First-principles data

L12 CrPt3 by PBEsol+DMFT → maximum long-time d-shell magnetic moment in the paramagnetic phase 3.358 μB, largest instantaneous d-shell moment m_inst 3.642 μB
Cu2ZrS3(110) surface in C2/m, No. 12, 10.9 Å film by hybrid DFT (HSE06) → calculated min. direct gap 1.768 eV
LuInI6 in C2, No. 5, nanosheet, 2 layers by HSE06+D3 → mean nearest-neighbour distance 2.937 Å, thickness between the outermost atoms 10.65 Å, mean interlayer distance 7.215 Å
BaAgSi(100) surface in Immm, No. 71, 4.5 Å film by BLYP → E_vac − EF 2.3 eV
Ca2VO3 in Immm, No. 71 by SOGGA → maximum site-projected spin moment 2.350 μB
FrMnF3 in Pm-3m, No. 221, V_Fr× defect, 30-atom cell by DFT (r2SCAN) → total magnetization of the cell 1 μB, maximum site-projected spin moment 4.464 μB
φ-AgIn2 in I4/mcm, No. 140, Zr_In defect, 1 in 16 by DFT (r2SCAN) → energy of substitution 0.0 eV
TiMo2Al(110) surface in F-43m, No. 216, 4.4 Å film by DFT-PBEsol → E_vac − EF 4.6 eV
NbWMo3(100) surface in I4mm, No. 107, 6.3 Å film by DFT (r2SCAN) → density of electronic states g(E) within roughly 0.2 eV on either side of the Fermi level 0.963 states/eV per atom
3R-GaSe, Be_Ga defect (site 1 of 2), 1 in 14 by HSE06+D3(BJ) → calculated widest DOS gap near the Fermi level EF 1.518 eV, calculated energy of the lowest unoccupied state relative to the highest occupied state 0.000 eV; vs lab value: undoped GaSe (R3m): band gap 2.0 eV
Ag2GeS2Te(100) surface in Imm2, No. 44, 8.3 Å film by DFT (r2SCAN) → CBM depth below vacuum 4.3 eV
MgAl2Se4 in I-4, No. 82, Al_Mg× defect, 56-atom cell, from the pure elements by SevenNet-l3i5 (machine-learned potential) → formation energy 0.9 eV
AlBiS2(010) surface in P2/c, No. 13, 10.5 Å film by WC → density of electronic states g(E) within roughly 0.2 eV on either side of the Fermi level 0.103 states/eV per atom
CeFe2P2(100) surface in I4/mmm, No. 139, 7.6 Å film by hybrid DFT (HSE06) (remark: doubtful: it includes the strain energy of another functional's geometry) → surface energy σ 2.2 J/m²
ordered Mg0.5Cd0.5S0.5Se0.5(110) surface in Pmn2_1, No. 31, 10.8 Å film by TASK → CBM depth below vacuum 2.8 eV
BiSb3S2Se4 in Pm, No. 6 by r2SCAN+D3(BJ) → ΔHf -0.3 eV atom⁻¹
LaZn5Ga2 in Immm, No. 71, Sn_Ga defect, 1 in 8 by HSE12s → density of electronic states g(E) within roughly 0.4 eV on either side of the Fermi level 0.228 states/eV per atom
In2S3 in I4_1/amd, No. 141, Hg_In defect (site 2 of 3), 1 in 16 by DFT-PBEsol (remark: doubtful) → total magnetization of the cell 0.086 μB, maximum site-projected spin moment 0.092 μB
LiTlSSe in I2_12_12_1, No. 24 by DFT-PBEsol → isotropic shear modulus μ (Hill approximation) 13.03 GPa, VRH-averaged elastic modulus E 34.57 GPa, Poisson's ratio (Voigt–Reuss–Hill average) 0.327
ordered Sc0.4In0.4Ga0.2N in Immm, No. 71 by hybrid DFT (HSE06) → calculated min. direct gap 2.152 eV
Ti3SiO8 in Cm, No. 8 by hybrid DFT (HSE06) → calculated widest DOS gap near the Fermi level EF 4.408 eV, calculated energy of the lowest unoccupied state relative to the highest occupied state 4.408 eV
Hf2ZrN in Pnna, No. 52 by DFT (r2SCAN) → density of electronic states g(E) within roughly 0.4 eV on either side of the Fermi level 0.570 states/eV per atom
Y3Mn2Ni7 in C2/m, Re substituting for Mn, 1 in 6 by SOGGA11 → density of electronic states g(E) within roughly 0.4 eV on either side of the Fermi level 0.981 states/eV per atom, spin polarization ratio near the Fermi energy -7.84 %, total magnetization of the cell 13.6 μB, maximum site-projected spin moment 2.481 μB
Sn2CdTe3 in Fmmm by DFT-PBEsol → density of electronic states g(E) within roughly 0.4 eV on either side of the Fermi level 0.245 states/eV per atom